Calculated properties

Formula, Symmetry, Case, Theory, Remark, Result, expt.
stannite Cu2MnSnSe4, I-42m, -1% biaxial strain in the (001) plane, DFT-PBEsol, -, calculated band gap 0.00 eV, "unstrained Cu2MnSnSe4 (kesterite, I-4): band gap 0.88 eV (direct)"
Ca₂O₆Os, No. 147, -, DFT-HSE06, doubtful, harmonic mean of the directional hole effective masses 0.825 m_e, -
At₄Cl₃FSr₄, No. 121, -, rVV10, -, volume per atom 32.0 Å³/atom, -
CNNaO, No. 160, at 2.5 GPa, HSE06@PBE, -, calculated lowest direct band-gap energy E_dir 6.237 eV, -
RhTa, No. 63, -, PET-MAD-S 1.6 (machine-learned potential), -, incompressibility 226 GPa, -
CdF₂N₂, No. 12, -, rVV10, -, volume per atom 16.2 Å³/atom, -
Cu2CdSnSe3Te, Cm, -1.5% biaxial strain in the (010) plane, BEEF-vdW, -, volume per atom 27.1 Å³/atom, -
ordered Sn₀.₆Ge₀.₄Se₂, No. 164, -, r2SCAN+rVV10, doubtful: it relaxed to a cell whose proportions differ from the given one's by over 8%, incompressibility 34 GPa, -
BiSbSTeSe, Cm, -, HSE06+D3(BJ), -, electron effective mass 0.16 m_e, -
BeCu₂S₃SeSi, No. 8, -, PET-MAD-S 1.6+D3(BJ) (machine-learned potential), -, volume per atom 17.0 Å³/atom, -
MgO₆Ta₂, No. 44, -, MACE-MPA-0 (machine-learned potential), -, incompressibility 166 GPa, "MgO6Ta2 (P42/mnm): bulk modulus 205.8 GPa (powder, high-pressure synchrotron X-ray diffraction)"
AgF3, P6322, -, HISS, -, calculated band gap 0.00 eV, -
RhTa₅, No. 123, +1% biaxial strain in the (001) plane, DFT-PBEsol, -, wavenumber of the lowest-lying optical phonon at the Brillouin zone centre (negative if imaginary) 71.06 cm^-1, -
BrClF₄HfK₂, No. 8, at 1.5 GPa, HSE06+BSE, -, lowest direct exciton binding energy 2.108 eV; lowest dipole-allowed exciton energy 4.896 eV; BSE refractive index at 589 nm 1.735, -
Sc2CoAg, P4/mmm, -, DFT-r2SCAN, -, D(E) averaged from about 0.2 eV below to about 0.2 eV above EF 0.595 states/eV per atom; ⟨vF⟩ 4.742 10⁵ m/s; spin polarization near the Fermi level 18.99 %; highest spin magnetic moment among all atomic sites 1.381 μB, -
HfPd₅, No. 65, -, MACE-MPA-0 (machine-learned potential), -, volume per atom 16.1 Å³/atom, -
Br₂Mg, No. 186, -, HSE06+D3(BJ), -, calculated band gap 5.69 eV, Br2Mg (P-3m1): band gap 8.2 eV
Al₂In₃SbTe₆, No. 12, -, DFT-r2SCAN, -, lattice constant a 7.407 Å; b 12.74 Å; lattice constant c 7.998 Å; density 5.943 g cm⁻³; mean nearest-neighbour distance 2.965 Å; lattice parameter β (conventional cell) 107.9 °, -
Ga₅InSSe₅, No. 8, -, HSE06+D3(BJ), -, enthalpy of formation -0.68 eV atom⁻¹, -
ordered Ba₀.₇₅Ca₀.₂₅Te, No. 65, -, DFT-PBEsol, -, calculated lowest direct band-gap energy E_dir 1.389 eV, -
NaCsTe, F-43m, -, DFT-r2SCAN, -, enthalpy of formation -1.02 eV atom⁻¹, -
BeS₄Zn₃, No. 215, +1.6% uniaxial strain along [001], DFT-r2SCAN, without LO-TO splitting, highest-frequency Γ mode without LO–TO splitting 487 cm^-1, -
Cu₂InRh, No. 123, +1.2% uniaxial strain along [001], TM, -, D(E) averaged from about 0.2 eV below to about 0.2 eV above EF 0.244 states/eV per atom; ⟨vF⟩ 6.725 10⁵ m/s; strain-induced change in total energy 0.421 meV/atom; uniaxial stress (tension positive) 1.639 GPa, -
HfTi2N, Cmmm, -, DFT (LDA), -, D(E) averaged from about 0.2 eV below to about 0.2 eV above EF 0.422 states/eV per atom; ⟨vF⟩ 3.827 10⁵ m/s, -
ordered Sr₀.₅Ca₀.₅N₂, No. 5, +2% uniaxial strain along [010], HSE03, without LO-TO splitting, highest-frequency Γ mode without LO–TO splitting 1658 cm^-1, -
Al₂AsIn₃P₄, No. 160, -, r2SCAN+D4, -, harmonic mean of the directional hole effective masses 0.260 m_e, -
Cs2TlInBr4, P2/m, -, DFT (LDA), -, calculated lowest direct band-gap energy E_dir 2.317 eV, -
Br₂ILa, No. 63, -, HISS, doubtful: it relaxed to a cell whose proportions differ from the given one's by over 8%, electron effective mass 1.06 m_e, -
AuCuGaMg, No. 216, -, HSE12s, -, D(E) averaged from about 0.2 eV below to about 0.2 eV above EF 0.177 states/eV per atom; ⟨vF⟩ 15.67 10⁵ m/s; Hill shear modulus 25.77 GPa; Young's modulus (Voigt–Reuss–Hill average) 70.82 GPa; second-order elastic constant C11 104.2 GPa; second-order elastic constant C12 88.32 GPa, -
Cl₆Cu₂InTl, No. 148, -, PET-OMat-S (machine-learned potential), -, volume per atom 28.7 Å³/atom, -
In₂LiPtTi₂, No. 187, on the lattice of Ti2PtPdIn2, DFT-HSE06, -, calculated band gap 0.00 eV, -
BaSrBiBr, R-3m, -, DFT-PBEsol, -, enthalpy of formation -1.48 eV atom⁻¹, -